{"compound": "NbCr2Si6", "space_group": "C222", "method": "r²SCAN", "volume [Å3/atom]": 12.7}
{"compound": "orthorhombic TaNb6Mo5", "space_group": "Cmmm", "method": "r²SCAN", "volume [Å3/atom]": 16.9}
{"compound": "Ag5Zn6Al", "space_group": "Immm", "method": "r²SCAN", "volume [Å3/atom]": 15.4}
{"compound": "Mg2IrGa6", "space_group": "P-3m1", "method": "r²SCAN", "volume [Å3/atom]": 17.1}
{"compound": "cubic ZrNb2Ir", "space_group": "F-43m", "method": "r²SCAN", "volume [Å3/atom]": 17.5}
{"compound": "orthorhombic HfNb2Ru5B2", "space_group": "Cmmm", "method": "r²SCAN", "volume [Å3/atom]": 13.5}
{"compound": "ZrCuAl", "space_group": "P-62m", "method": "r²SCAN", "volume [Å3/atom]": 16.5}
{"compound": "monoclinic Li3BiBr6", "space_group": "C2", "method": "r2SCAN+rVV10", "volume [Å3/atom]": 26.2}
{"compound": "trigonal KLiPuBr6", "space_group": "P-31c", "method": "r2SCAN+rVV10", "volume [Å3/atom]": 33.4}
{"compound": "orthorhombic strontium tellurite (SrTeO3)", "space_group": "Pnma", "method": "r²SCAN", "volume [Å3/atom]": 17.3, "experiment": "SrTeO3 (C2): volume 17.89 Å³/atom (295 K, diffraction)"}
{"compound": "CaY4S7", "space_group": "Cm", "method": "r²SCAN", "volume [Å3/atom]": 23.2}
{"compound": "CrUF6", "space_group": "C2/m", "method": "r2SCAN+U", "volume [Å3/atom]": 18.5}